ZnAs2Te in R3m, biaxial ε∥ = +1%, (0001) plane
functional: LDA
strain energy Es: 1.612 meV atom⁻¹
average in-plane stress (σxx + σyy)/2 (tensile > 0): 1.039 GPa

C4H6N4O3S2 in P-1, biaxial ε∥ = -1.5%, (100) plane
functional: mBEEF
computed direct band gap: 3.750 eV

AmOBr, 2D sheet
functional: PBEsol
remark: without LO-TO splitting
highest optical phonon frequency at Γ: 468 1/cm

CaMgSb2 in I4/mmm
functional: PET-OMAD-S (machine-learned potential)
B0: 37 GPa

C10H34N4Na2O22P4 in P-1
functional: HSE06+D3
remark: doubtful: the cell isn't fully relaxed
average volume per atom: 8.7 Å³/atom
lab value: volume = 8.98 Å³/atom (193 K, diffraction)

W2GaC in R3m
functional: PBEsol
elastic Debye temperature θD: 358.9 K

Hf2SnS4Se2 in P3m1
functional: LDA
remark: doubtful: the gap is so narrow that the bands may be inverted
me*: 0.42 m_e

Hg2Cd3Se3Te2 in Cm
functional: MACE-MPA-0 (machine-learned potential)
formation energy: -0.42 eV atom⁻¹

chalcopyrite CuGaS2
functional: SCAN0
computed band gap: 3.08 eV
lab value: band gap = 2.43 eV (chalcopyrite)

HfZrTaSe6 in P3m1, biaxial ε∥ = +0.5%, (0001) plane
functional: OFR2
density of states within about 0.2 eV of the Fermi energy: 0.323 states/eV per atom

ZrAgSn in P-62m, with the lattice vectors of ZrAgAl
functional: PBEsol
density of states within about 0.2 eV of the Fermi energy: 0.753 states/eV per atom
Voigt–Reuss–Hill shear modulus: 42.10 GPa
Young's modulus (Voigt–Reuss–Hill average): 117.5 GPa
elastic stiffness constant C11: 247.2 GPa
elastic stiffness constant C12: 186.4 GPa
elastic stiffness constant C13: 161.3 GPa

Hf4Ir in Ibam
functional: PET-OMat-S (machine-learned potential)
formation energy: -0.30 eV atom⁻¹

Be2SnGePAs3 in P1
functional: PBEsol
directionally averaged hole effective mass (harmonic mean): 0.195 m_e

Nb3MoN3 in Immm
functional: LDA
density of states within about 0.2 eV of the Fermi energy: 0.323 states/eV per atom

Sc7Ni2Te2 in Imm2, [100] axis strained uniaxially by +3%
functional: LDA
density of states within about 0.4 eV of the Fermi energy: 1.026 states/eV per atom

LiAlO2 in P6_3/mmc, 4 GPa
functional: HSE06
me*: 0.51 m_e

CuS2O7 in P-1, 9 GPa
functional: HSE06
highest spin magnetic moment among all atomic sites: 0.816 Bohr magnetons

ordered Mg0.5Zn0.5Te in Pmn2_1, [100] axis strained uniaxially by +1%
functional: HSE06
computed direct band gap: 2.569 eV
strain energy Es: 0.465 meV atom⁻¹
σ (uniaxial, tension positive): 0.494 GPa

Nb6Cr2Sn in Imm2
functional: PET-MAD-S 1.6 (machine-learned potential)
average volume per atom: 17.0 Å³/atom

Cd2MnPN4 in Fmm2
functional: r2SCAN-L
highest spin magnetic moment among all atomic sites: 3.493 Bohr magnetons

GaSe2 in P1
functional: r2SCAN
average volume per atom: 26.0 Å³/atom

ScCo2Ga4 in R-3m
functional: optPBE-vdW
formation energy: -0.36 eV atom⁻¹

Au3Cu2 in P-3m1
functional: MACE-MPA-0 (machine-learned potential)
lowest q = 0 optical phonon frequency ν_opt (minus sign if imaginary): 62.27 1/cm

In3B2N5 in C2/m
functional: PET-OMAD-S (machine-learned potential)
lowest q = 0 optical phonon frequency ν_opt (minus sign if imaginary): -476.4 1/cm